First-principles data

Cd3I3Sb (No. 6) was studied in DFT-PBEsol, where its shear modulus (Hill average) equals 5.10 GPa, its Young's modulus (Hill average) equals 13.48 GPa, its Poisson's ratio (Hill average) equals 0.321, its longitudinal speed of sound in a polycrystal equals 1.974 km/s and its transverse speed of sound in a polycrystal equals 1.014 km/s.
Within PET-OMat-S (machine-learned potential), Co4Ga3V (No. 65) (Cmmm ordering, 33% unlike pairs) is found to have a volume of 12.0 Å³ per atom.
Within PET-OMat-S+D3(BJ) (machine-learned potential), AlBiO3 (No. 12) ((001)-plane biaxial strain: -2%) is found to have a volume of 11.9 Å³ per atom.
Within PET-OMat-S (machine-learned potential), ZrNbGaC (P-6m2) is found to have a formation energy of -0.66 eV per atom.
Si6TaV2 (No. 21) ((001)-plane biaxial strain: +3%) was studied in DFT-PBEsol, where its density of states within about 0.2 eV of the Fermi level equals 0.461 states/eV per atom, its energy relative to the unstrained cell equals 28.62 meV/atom and its mean in-plane stress, positive in tension equals 11.00 GPa.
Within r²SCAN+D3(BJ), C8H10N2 (No. 14) (pressurized to 6 GPa) is found to have a hole mass (harmonic mean over directions) of 1.247 m_e.
Within DFT-HSE06, AlAs4Ga2In (No. 82) is found to have a calculated smallest direct gap of 1.499 eV, a shear modulus (Hill average) of 41.65 GPa, a Young's modulus (Hill average) of 105.5 GPa, an elastic constant C11 of 116.0 GPa, an elastic constant C12 of 58.25 GPa and an elastic constant C13 of 55.29 GPa.
Ba3SiO (Imma) was studied in DFT-HSE06, where its calculated band gap equals 0.37 eV. When Ba3SiO (orthorhombic inverse perovskite, Pnma) is measured, the band gap is 0.62 eV (ceramic, 300 K, diffuse reflectance).
AlAs4GaInSc (No. 6) (pressurized to 0.5 GPa) was studied in AM05, where its mean electron effective mass equals 0.09 electron masses.
molybdenum triboride (MoB3) (No. 166) was studied in DFT-PBEsol, where its elastic constant C33 equals 436.9 GPa, its elastic constant C44 equals 257.7 GPa, its Poisson's ratio (Hill average) equals 0.179, its longitudinal speed of sound in a polycrystal equals 10.01 km/s, its transverse speed of sound in a polycrystal equals 6.257 km/s and its elastic Debye temperature equals 984.7 K.
Ge3SiC2 (Imm2) (at 5 GPa) was studied in PET-OMAD-S (machine-learned potential), where its volume equals 14.6 Å³ per atom.
Ba3CdO4 (No. 65) was studied in MGGAC, where its mean electron effective mass equals 0.39 electron masses.
Within DFT-HSE06, AsTe (No. 225) (under uniaxial strain of -1% in the [001] direction) is found to have a volume of 25.0 Å³ per atom.
C2H8Cl2N4Te2Zn (No. 2) was studied in HSE06+D3 (remark: doubtful), where its hole mass (harmonic mean over directions) equals 2.740 m_e.
Ac2HfN2S2 (No. 139) was studied in DFT-PBEsol, where its elastic constant C13 equals 45.45 GPa, its elastic constant C33 equals 181.6 GPa, its elastic constant C44 equals 43.38 GPa, its Poisson's ratio (Hill average) equals 0.257, its longitudinal speed of sound in a polycrystal equals 4.853 km/s and its transverse speed of sound in a polycrystal equals 2.777 km/s.
CoFe2Ge8Ni (No. 71) ((010)-plane biaxial strain: +0.8%) was studied in DFT-HSE06, where its density of states within about 0.4 eV of the Fermi level equals 0.218 states/eV per atom, its spin polarisation near the Fermi level equals 7.27 % and its largest spin moment on one atom equals 1.498 μB.
Within vdW-DF, CaBiAsO6 (P312) (remark: doubtful: it includes the strain energy of another functional's geometry) is found to have a formation energy of -1.49 eV per atom.
Within DFT-r2SCAN, Ni5RhTaW (No. 38) is found to have a formation energy of -0.21 eV per atom.
Cl5La2O2 (No. 65) was studied in DFT-PBEsol, where its formation energy equals -1.75 eV per atom.
Within DFT-r2SCAN, Ce3Co2Zn2 (No. 12) is found to have a volume of 20.4 Å³ per atom.
UIr2Ge2 (I4/mmm) (+3% biaxial strain in the (001) plane, other dimensions held) was studied in v2-sregTM (remark: not the ground state), where its net magnetic moment equals 0.53 μB per atom.
Within DFT-r2SCAN, Mg2Zn3S2O3 (P1) is found to have a mean electron effective mass of 0.25 electron masses.
Within MS0, SSeSn (No. 31) (remark: doubtful: it includes the strain energy of another functional's geometry) is found to have a formation energy of -0.38 eV per atom.
Within mBEEF, Au5Ba (No. 191) (remark: doubtful: it includes the strain energy of another functional's geometry) is found to have a formation energy of -0.41 eV per atom.